Ba2CoO4 (P21/c): theory against experiment

Volume
- calculated, PBE0: 17.03 Å³/atom
- calculated, r²SCAN: 16.95 Å³/atom
- calculated, r2SCAN+U: 16.97 Å³/atom
- lab: 16.64 Å³/atom (293 K, diffraction)